At the HSE03 level, triiron silicide (Fe3Si) (space group Fm-3m) shows an electronic density of states near the Fermi level (within about 0.4 eV) of 0.631 states/eV per atom, a spin polarisation near the Fermi level of -62.11 % and a largest local magnetic moment (spin contribution) of 2.887 Bohr magnetons. Experimentally, Fe3Si (Fm-3m) has an ordered moment of 1.2 μB (for Fe). At the HSE12s level, the (110) surface of Zr2Al3 (space group P4/m) (9.4 Å film) shows an electronic density of states near the Fermi level (within about 0.2 eV) of 0.573 states/eV per atom. At the r2SCAN level, the (010) surface plane of cesium barium iodide Cs2BaI4 (space group C2/m) (12.7 Å thick layer) shows an E_vac − E_VBM of 5.62 eV. According to HSE06, Ru4CoAu4 intermetallic (space group I4/mmm) (remark: doubtful) has an energy of mixing ΔE_mix (reference states: Ru4Au5 and Ru4Co5, both in space group I4/mmm) of -91.60 meV per atom.